First-principles data

Formula & Symmetry & System & measured & Functional & Remark & Average volume per atom [Å³/atom] \\
\hline
LiCaMg$_{2}$ & P4/mmm & +3.6% (001) biaxial strain & - & PBEsol & - & 26.2 \\
Zr$_{2}$TiNiSi$_{4}$ & Pm & -3% (010) biaxial strain & - & PET-OMAD-S (machine-learned potential) & - & 15.0 \\
cubic AlLaO3 & Pm-3m & +2% uniaxial strain along [110] & unstrained AlLaO3 (Pm-3m): volume = 11.08 Å³/atom (diffraction) & PBEsol & - & 10.8 \\
MgZnO$_{2}$ & R$\bar{3}$m & -1.5% (0001) biaxial strain & - & PBE & - & 9.7 \\
GaRu$_{2}$Al & Fm$\bar{3}$m & - & - & PBEsol & - & 13.3 \\
MnFePt$_{2}$ & Pmmm & - & - & MACE-MPA-0 (machine-learned potential) & - & 14.4 \\
La$_{2}$TiGaS$_{6}$ & Fm$\bar{3}$m & - & - & PBEsol & - & 20.4 \\
HfWO$_{5}$ & I4mm & under an applied pressure of 20 GPa & - & PBE & - & 14.2 \\
rhombohedral bismuth & R$\bar{3}$m & +1.5% uniaxial strain parallel to [1$\bar{1}$00] & unstrained Bi (R-3m): volume = 35.39 Å³/atom (diffraction) & AM05 & - & 34.9 \\
LaYTi$_{2}$O$_{6}$ & P4/mmm & - & - & SevenNet-l3i5 (machine-learned potential) & - & 12.1 \\
Ge3Si & P3m1 & - & - & PET-OMAD-S (machine-learned potential) & - & 22.0 \\
anatase titania & I4$_{1}$/amd & - & volume = 11.35 Å³/atom (298 K, diffraction) & r2SCAN+rVV10 & - & 11.4 \\
calcium sulphate & F$\bar{4}$3m & +1% uniaxial strain parallel to [001] & unstrained CaSO4 (Cmcm): volume = 12.63 Å³/atom (diffraction) & MACE-MPA-0+D3(BJ) (machine-learned potential) & - & 25.4 \\
CoMoGe$_{2}$ & P2$_{1}$ & +2% uniaxial strain parallel to [010] & - & PBEsol & - & 13.8 \\
CoZnO$_{2}$ & R$\bar{3}$m & R$\bar{3}$m before relaxation & - & PBE & not the ground state & 9.9 \\
tetragonal molybdenum disilicide & - & +1.2% uniaxial strain parallel to [001] & unstrained MoSi2 (I4/mmm): volume = 13.42 Å³/atom (diffraction) & PBE & - & 13.7 \\
Si15C & Amm2 & - & - & GFN1-xTB (tight binding) & - & 20.3 \\
zirconium orthosilicate & F$\bar{4}$3m & under an applied pressure of 5 GPa & ZrSiO4 (I41/amd) at ambient pressure: volume = 10.91 Å³/atom (diffraction) & r²SCAN & - & 22.4 \\
In$_{4}$PAs$_{2}$Sb & Amm2 & - & - & SevenNet-0 (machine-learned potential) & - & 30.4 \\
TiCrC$_{2}$ & R$\bar{3}$m & -1.6% (11$\bar{2}$0) biaxial strain & - & SevenNet-l3i5 (machine-learned potential) & - & 9.1 \\
wurtzite mercuric selenide & - & - & HgSe (F-43m): volume = 28.15 Å³/atom (diffraction) & Stillinger-Weber (force field) & - & 28.1 \\
V$_{3}$CrO$_{6}$ & C2 & - & - & PBE+U & - & 10.6 \\
HfTa2C3 & I4/mmm & - & - & PBE & - & 11.6 \\
SnPBr & P3m1 & at 1 GPa & - & rVV10 & - & 26.7 \\
ilmenite NaSbO3 & R-3 & - & volume = 12.92 Å³/atom (diffraction) & MACE-MPA-0 (machine-learned potential) & - & 13.4 \\
Na$_{2}$LaNdO$_{4}$ & I$\bar{4}$m2 & - & - & PBEsol & - & 15.5 \\
CoAg$_{2}$Cu & Pmm2 & +3% (001) biaxial strain & - & EAM (force field) & - & 15.0 \\
Hf2Zr3O10 & R-3m & - & - & SevenNet-l3i5+D3(BJ) (machine-learned potential) & - & 11.0 \\
molybdenum sulfide selenide & P$\bar{3}$m1 & - & - & GFN1-xTB (tight binding) & doubtful: it relaxed to a cell whose proportions differ from the given one's by over 8% & 19.0 \\
Ga3Al2Sb4As & R3m & - & - & PBE & - & 28.8 \\
ε-dititanium nitride & - & -3% uniaxial strain parallel to [100] & unstrained Ti2N (P42/mnm): volume = 12.37 Å³/atom (diffraction) & PBE & - & 12.3 \\
SnCd$_{3}$S$_{4}$ & P4/mmm & - & - & rev-vdW-DF2 & - & 21.4 \\